Calculated properties

CoTe₅ (space group P2/m, #10), at 3 GPa; HSE06; theoretical band gap: 0.00 eV
nickel carbide (Ni₃C) (space group R3̄c, #167), (101̄0)-plane biaxial strain: +1%; PBEsol; theoretical band gap: 0.00 eV
SeO2 (space group Ama2); HSE06; theoretical band gap: 4.97 eV
PtPdAgAl (space group P4mm, #99); HSE06; theoretical band gap: 0.00 eV
W₂MoRu (space group Fm3̄m, #225); vdW-DF-C09; theoretical band gap: 0.00 eV
Rb₄TlBr₅ (space group I4, #79); HSE06; theoretical band gap: 4.70 eV
RbC₂O₂ (space group C2/m, #12), at the lattice parameters of CsC₂O₂; DD-RSH-CAM; theoretical band gap: 6.35 eV
chalcopyrite CdSiAs2 (space group I-42d); HSE06; theoretical band gap: 1.46 eV [expt.: band gap = 1.6 eV]
RbMgSbI6 (space group P312), at 6 GPa; RS-DDH; theoretical band gap: 3.12 eV
CsRbKSb (space group F4̄3m, #216); HSE06; theoretical band gap: 1.45 eV
ordered Mg₀.₅Zn₀.₅O (space group R3m, #160), (0001)-plane biaxial strain: -0.5%; r²SCAN; theoretical band gap: 1.99 eV [expt.: Mg0.5Zn0.5O (alloy, P63mc): band gap = 4.5 eV (film)]
VFe₄Pd (space group F4̄3m, #216); vdW-DF-cx (remark: doubtful); theoretical band gap: 0.00 eV
Cs2MgC2O6 (space group R-3m); evGW0@PBEsol; theoretical band gap: 5.69 eV
VCoSi (space group F4̄3m, #216), (001)-plane biaxial strain: +1.6%; TASK; theoretical band gap: 0.79 eV
ordered ScBr₀.₅Cl₂.₅ (space group P1, #1); r2SCAN+D3(BJ); theoretical band gap: 3.78 eV
InPS2Se2 (space group P1); HSE06; theoretical band gap: 3.09 eV